## monoclinic C₆H₈N₈O₈ (C2/m, monoclinic), at a pressure of 4.5 GPa
DD-PBE0 results
calculated band-gap energy: 2.12 eV

## orthorhombic MgTiAg₄ (Cmmm, orthorhombic), uniaxial [100] strain of +1.5%
r²SCAN+SOC results
calculated band-gap energy: 0.00 eV

## Al5InN2As4 (P3m1)
DFT (PBEsol) results
calculated band-gap energy: 0.00 eV

## monoclinic Hf₂Ti₄NiSb (Pm, monoclinic)
r²SCAN+SOC results
calculated band-gap energy: 0.00 eV

## monoclinic C₁₀H₂₄P₂O₄ (C2/m, monoclinic)
HLE16 results
calculated band-gap energy: 3.76 eV

## tetragonal NbPt₆Ga (P4/mmm, tetragonal)
WC results
calculated band-gap energy: 0.00 eV

## tetragonal Fe₈Hg (I4/mmm, tetragonal)
vdW-DF2 results
calculated band-gap energy: 0.00 eV

## AgCo4 (I4/m), +3% biaxial strain in the (001) plane, other dimensions held
DFT-LDA results
calculated band-gap energy: 0.00 eV

## 2H-tungsten ditelluride, at a pressure of 4 GPa
HSE06 hybrid DFT results
calculated band-gap energy: 0.98 eV
measured: WTe2 (1T' monolayer, Pmn21): band gap = 0.06 eV (monolayer, film, doped, ARPES)

## orthorhombic CsCuSe (Cmcm, orthorhombic)
HSE06 hybrid DFT results
calculated band-gap energy: 2.80 eV

## triclinic Pb₄Cu₄TeSSe₄ (P1̄, triclinic), under biaxial strain of +2.4% in the (100) plane, other dimensions fixed
HSE06 hybrid DFT results
calculated band-gap energy: 0.67 eV

## monoclinic C₁₄H₁₀N₄S₄ (C2/m, monoclinic), uniaxial [001] strain of -3.6%
HISS results
calculated band-gap energy: 0.00 eV